MgB2 in P6/mmm, at the lattice parameters of HoB2 by MACE-MPA-0 (machine-learned potential) -> Hill-averaged shear modulus G_H 61.36 GPa, E_VRH 143.8 GPa, C11 283.3 GPa, C12 58.21 GPa, C13 -0.25 GPa, C33 93.19 GPa
Ta3TiSi4 in Pm-3m by PET-OMat-S (machine-learned potential) -> Hill-averaged shear modulus G_H 42.00 GPa, E_VRH 114.6 GPa, C11 333.3 GPa, C12 45.47 GPa, C44 12.13 GPa, ν (Hill average) 0.365
MgTe3 in P-421m by PET-OMat-S (machine-learned potential) -> Hill-averaged shear modulus G_H 8.58 GPa, E_VRH 22.10 GPa, C11 53.54 GPa, C12 25.40 GPa, C13 6.29 GPa, C33 14.52 GPa
Sn3N4 in P31c by MACE-MPA-0 (machine-learned potential) -> Hill-averaged shear modulus G_H 40.39 GPa, E_VRH 108.2 GPa, C11 166.2 GPa, C12 85.54 GPa, C13 81.78 GPa, C33 181.0 GPa; vs measured: Sn3N4 (γ, spinel, Fd-3m): shear modulus = 64 GPa (nanoindentation)
ZrPCl in P3m1 by LDA -> Hill-averaged shear modulus G_H 23.48 GPa, E_VRH 57.88 GPa, C11 117.0 GPa, C12 24.65 GPa, C13 10.10 GPa
CuGaOS in P3m1 by MACE-MPA-0 (machine-learned potential) -> Hill-averaged shear modulus G_H 12.04 GPa, E_VRH 34.43 GPa, C11 101.2 GPa, C12 94.26 GPa, C13 51.52 GPa, C33 134.4 GPa
Cd2Be2S3Se in Pmm2 by PET-MAD-S 1.6+D3(BJ) (machine-learned potential) -> Hill-averaged shear modulus G_H 28.45 GPa, E_VRH 75.63 GPa, ν (Hill average) 0.329, speed of sound (longitudinal, polycrystalline) 5.040 km s⁻¹, transverse elastic wave velocity in the polycrystal 2.543 km s⁻¹, elastic Debye temperature θ_D 314.2 K
CSi3 in P3m1 by PET-OMat-S (machine-learned potential) -> Hill-averaged shear modulus G_H 66.02 GPa, E_VRH 165.5 GPa, C11 165.6 GPa, C12 45.58 GPa, C13 86.39 GPa, C33 306.6 GPa
ε-TiH2 in I4/mmm by SevenNet-l3i5 (machine-learned potential) -> Hill-averaged shear modulus G_H 28.32 GPa, E_VRH 80.21 GPa, C11 237.6 GPa, C12 136.2 GPa, C13 149.8 GPa, C33 153.0 GPa
ordered Sn0.5Ge0.25Si0.25 in P3m1 by PET-MAD-S 1.6 (machine-learned potential) -> Hill-averaged shear modulus G_H 28.97 GPa, E_VRH 73.78 GPa, C11 96.67 GPa, C12 39.14 GPa, C13 25.69 GPa, C33 113.5 GPa
TaSi2 in P6/mmm by PET-OMAD-S (machine-learned potential) -> Hill-averaged shear modulus G_H 45.46 GPa, E_VRH 125.3 GPa, energy per atom referenced to the P6422 structure 522.4 meV per atom, ν (Hill average) 0.378; vs measured: TaSi2 (P6222): Young's modulus = 337 GPa (293 K), Poisson's ratio = 0.1892 (single crystal, resonant ultrasound spectroscopy); TaSi2 (P6422): shear modulus = 151 GPa (295 K, resonant ultrasound spectroscopy)
GaAs in Pa-3, at the lattice parameters of InAs by GFN1-xTB (tight binding) -> Hill-averaged shear modulus G_H 25.10 GPa, E_VRH 61.21 GPa, C11 73.02 GPa, C12 17.95 GPa, C44 23.60 GPa, ν (Hill average) 0.219; vs measured: unstrained GaAs (F-43m): Young's modulus = 117 GPa, Poisson's ratio = 0.25; unstrained GaAs (phase not stated): shear modulus = 46.6 GPa (isotropic average)